Simulation summary

With vdW-DF, we obtain for Mg3RuC4 [Immm] an electronic DOS in a window of about ±0.2 eV centered on the Fermi energy of 0.374 states/eV per atom.
Calculations on orthorhombic ordered NbAs0.25P0.75 [Pmm2, no. 25] (+1% biaxial strain in the (001) plane) with LDA yield an electronic DOS in a window of about ±0.2 eV centered on the Fermi energy of 0.152 states/eV per atom.
Calculations on monoclinic ordered K0.5Na0.5Co2Se2 [C2/m, no. 12] (+1.5% biaxial strain in the (001) plane) with PBE yield an electronic DOS in a window of about ±0.2 eV centered on the Fermi energy of 0.791 states/eV per atom, a spin polarization ratio near the Fermi energy of 29.69 %, a largest atomic spin magnetic moment of 1.001 μB, a strain energy of 1.926 meV atom⁻¹ and an average in-plane normal stress (+ tensile, − compressive) of 1.140 GPa.
With PBE, we obtain for cubic intermetallic MnFePd6 [Fm-3m, no. 225] (+3% biaxial strain in the (001) plane, other dimensions held) an electronic DOS in a window of about ±0.2 eV centered on the Fermi energy of 0.783 states/eV per atom and a largest atomic spin magnetic moment of 3.837 μB.
Calculations on B2 AuCd [Pm-3m, no. 221] with r²SCAN yield an electronic DOS in a window of about ±0.2 eV centered on the Fermi energy of 0.241 states/eV per atom and a mean magnitude of the group velocity on the Fermi surface of 15.94 10⁵ m/s.
With r²SCAN, we obtain for hexagonal ScNbSe2Te2 [P-6m2, no. 187] an electronic DOS in a window of about ±0.2 eV centered on the Fermi energy of 0.968 states/eV per atom.
Calculations on AuInPtSn [F-43m] with LAK yield an electronic DOS in a window of about ±0.2 eV centered on the Fermi energy of 0.457 states/eV per atom and a mean magnitude of the group velocity on the Fermi surface of 9.598 10⁵ m/s.
As measured, Mg (P63/mmc) has a shear modulus of 17 GPa (298 K, annealed), a Young's modulus of 45 GPa (soft), a Poisson's ratio of 0.29 (polycrystal, 295 K), a longitudinal speed of sound of 5770 m/s, or 5.77 km/s (mean value) and a transverse speed of sound of 3.15 km/s. Calculations on cubic magnesium (Mg) [Fm-3m, no. 225] with optB88-vdW yield an electronic DOS in a window of about ±0.2 eV centered on the Fermi energy of 0.479 states/eV per atom, a Hill-averaged shear modulus G_H of 17.12 GPa, a polycrystalline Young's modulus (Hill) of 44.44 GPa, a Voigt-Reuss-Hill Poisson ratio ν_VRH of 0.298, a polycrystalline longitudinal sound velocity of 5.804 km/s and a transverse sound velocity v_t of the polycrystalline aggregate of 3.112 km/s.